Simulation summary

r²SCAN predicts that Cu7Te (Fm-3m) has a volume per atom of 13.1 Å^3/atom.
r²SCAN predicts that As$_2$CaOs$_2$ (#139) has a volume per atom of 18.3 Å^3/atom.
optB88-vdW predicts that 3R-NbSe$_2$ (#160) (+1% equibiaxial strain in (0001)) has a volume per atom of 23.4 Å^3/atom. As measured, unstrained NbSe2 (R3m) has a volume of 21.62 Å³/atom (diffraction).
r²SCAN gives BaSe$_4$TiZn (#125) a volume per atom of 29.8 Å^3/atom.
GGA-PBEsol gives Co$_3$Si (#221) (+1.5% equibiaxial strain in (111)) a volume per atom of 10.4 Å^3/atom.
r²SCAN gives La2AgCu3 (Pmm2) a volume per atom of 21.7 Å^3/atom.
r²SCAN+D3(BJ)-ATM gives spinel GeMg$_2$O$_4$ a volume per atom of 9.9 Å^3/atom. In experiments on it, the volume is 10.01 Å³/atom (diffraction).
r²SCAN predicts that Ag$_2$Br$_6$PbSn (#8) (-1% equibiaxial strain in (001)) has a volume per atom of 36.5 Å^3/atom.
GGA-PBEsol predicts that In2IBr (C2/m) has a volume per atom of 37.9 Å^3/atom.
GGA-PBEsol predicts that Cd$_2$HgMg$_2$Se$_5$ (#44) has a volume per atom of 27.4 Å^3/atom.
HSE predicts that As$_3$Ga$_7$N$_2$P$_2$ (#160) has a volume per atom of 18.8 Å^3/atom.
r²SCAN predicts that Cd$_2$S$_3$SeZn$_2$ (#6) has a volume per atom of 23.1 Å^3/atom.